Computed values

r2SCAN+SOC predicts that tetragonal P4 S1 Sc5 (space group I4/mmm, No. 139) (remark: doubtful: it includes the strain energy of another functional's geometry) has an energy of formation of -1.8 eV/atom. CHGNet 0.3.0 (machine-learned potential) predicts that titania(B) (space group C2/m, No. 12) (uniaxial [100] strain of -1%) has a volume of 12 Å³/atom. As measured, unstrained TiO2 (P42/mnm) has a volume of 10.38 Å³/atom (diffraction). HSEsol predicts that tetragonal ordered Sc₀.₂₅In₀.₂₅Al₀.₅N (space group P4/mmm, No. 123) has a calculated band gap of 2.6 eV. PBEsol gives orthorhombic Co5 Hg1 (space group Cmmm, No. 65) a calculated band gap of 0.0 eV. AM05 gives KSrBi (space group P4/nmm) a volume of 45 Å³/atom. vdW-DF-cx predicts that rhombohedral N1 O1 Zr6 (space group R3̄, No. 148) has a density of states within about 0.2 eV of the Fermi level of 0.655 states/eV per atom. r2SCAN gives monoclinic ordered Sn₀.₂₅Ge₀.₇₅Se₀.₇₅Te₀.₂₅ (space group Pm, No. 6) (biaxially strained by -1.2% in the (001) plane) a calculated band gap of 0.5 eV. HSE12 predicts that cubic Al1 Fe1 Mn1 Mo1 (space group F4̄3m, No. 216) has a volume of 12 Å³/atom. r2SCAN-L gives trigonal Ag2 Cu3 Ru1 (space group P3m1, No. 156) (biaxially strained by -1.2% in the (0001) plane) a density of states within about 0.2 eV of the Fermi level of 0.543 states/eV per atom and a spin polarisation near the Fermi level of 5.53 %. HSE06+D3 gives HfZrSeO5 (space group Pm) (remark: doubtful: the differences between the cells may be largely numerical noise or rounding) a mean electron mass of 0.58 m_e. r2SCAN predicts that CaPt2Au4 (space group I4/mmm) has a calculated band gap of 0.0 eV. HSE06 predicts that MgIn2SnAs4 (space group Aem2) has a calculated band gap of 0.7 eV. PBEsol predicts that orthorhombic Ca3 Cd1 Zn3 (space group Imm2, No. 44) has a density of states within about 0.2 eV of the Fermi level of 0.735 states/eV per atom. r2SCAN+rVV10 predicts that hexagonal Cu1 Ni1 Si1 Sr1 (space group P6₃mc, No. 186) has a density of states within about 0.2 eV of the Fermi level of 0.409 states/eV per atom. PET-OMat-S (machine-learned potential) predicts that Al2In2SbTe3 (space group Imm2) has an energy of formation of -0.2 eV/atom. PBEsol gives Sc2C (space group P-3m1) (-0.75% biaxial strain in the (0001) plane) a density of states within about 0.2 eV of the Fermi level of 0.878 states/eV per atom, a mean Fermi velocity of 2.143 10⁵ m/s, an energy relative to the unstrained cell of 1.788 meV/atom and a mean in-plane stress, positive in tension of -1.917 GPa. PET-OMAD-S (machine-learned potential) predicts that monoclinic Al1 Mo1 (space group C2/m, No. 12) has a volume of 15 Å³/atom. r2SCAN predicts that orthorhombic N1 Ru1 Zr2 (space group Immm, No. 71) has a volume of 16 Å³/atom. r2SCAN+rVV10 predicts that orthorhombic C1 I2 Se4 (space group Pna2₁, No. 33) (under an applied pressure of 6 GPa) has a hole mass (harmonic mean over directions) of 1.378 m_e. rev-vdW-DF2 predicts that tetragonal As1 Mn1 Pd5 (space group P4/mmm, No. 123) (spin spiral, turn angle 120°) has a density of states within about 0.4 eV of the Fermi level of 0.439 states/eV per atom and a largest spin moment on one atom of 3.972 μB. PBEsol predicts that ZrIr2Co (space group P4/mmm) (-3.6% biaxial strain in the (100) plane) has a mean Fermi velocity of 4.174 10⁵ m/s, an energy relative to the unstrained cell of 54.44 meV/atom and a mean in-plane stress, positive in tension of -17.59 GPa. HSE06 predicts that Rb2MgH4 (space group I4/mmm) (on the lattice of Cs2MgH4) has an elastic constant C33 of 2.95 GPa, an elastic constant C44 of 9.68 GPa, a Poisson's ratio (Hill average) of 0.018, a longitudinal speed of sound in a polycrystal of 2.691 km/s, a transverse speed of sound in a polycrystal of 1.885 km/s and an elastic Debye temperature of 225.3 K. r2SCAN predicts that tetragonal Ba2 Ge1 Hf1 O6 (space group P4/mmm, No. 123) has a volume of 13 Å³/atom. PBEsol predicts that Rb2CaSe2O8 (space group R-3m) (-0.75% biaxial strain in the (0001) plane) (remark: doubtful) has a hole mass (harmonic mean over directions) of 3.586 m_e. r2SCAN gives monoclinic La4 Mg4 N4 O3 S1 (space group Cm, No. 8) (biaxially strained by +4.5% in the (001) plane) an energy relative to the unstrained cell of 20.00 meV/atom and a mean in-plane stress, positive in tension of 4.120 GPa. AM05 predicts that tetragonal As2 Bi1 Cd4 K4 Sb1 (space group I4mm, No. 107) (biaxially strained by -3.6% in the (110) plane) has a volume of 28 Å³/atom. PBEsol predicts that tetragonal Fe1 Ga2 Ta2 (space group P4/mbm, No. 127) has a density of states within about 0.2 eV of the Fermi level of 0.578 states/eV per atom, a spin polarisation near the Fermi level of 4.72 % and a largest spin moment on one atom of 1.550 μB. r2SCAN+rVV10 predicts that trigonal Bi2 Se1 (space group P3̄m1, No. 164) has an energy of formation of -0.2 eV/atom. r2SCAN gives ZrIrCo4 (space group F-43m) (+1% uniaxial strain along [001]) a net moment of 1.2 μB/atom. PBEsol+D3 predicts that Rb2LiAuH6 (space group I4/mmm) (+1% uniaxial strain along [100]) has a calculated smallest direct gap of 2.721 eV. r2SCAN+D3(BJ) predicts that trigonal S3 Se2 Sn3 Te1 (space group P3m1, No. 156) (biaxially strained by -0.8% in the (0001) plane) (remark: doubtful: the average over energy may be far from the value at the Fermi level itself, and can even change the other way) has a density of states within about 0.2 eV of the Fermi level of 0.136 states/eV per atom. PET-MAD-S 1.6 (machine-learned potential) gives orthorhombic Al1 Ca2 N1 S2 (space group Cmc2₁, No. 36) a shear modulus (Hill average) of 29.66 GPa, a Young's modulus (Hill average) of 77.50 GPa, a Poisson's ratio (Hill average) of 0.306, a longitudinal speed of sound in a polycrystal of 6.625 km/s, a transverse speed of sound in a polycrystal of 3.499 km/s and an elastic Debye temperature of 421.0 K.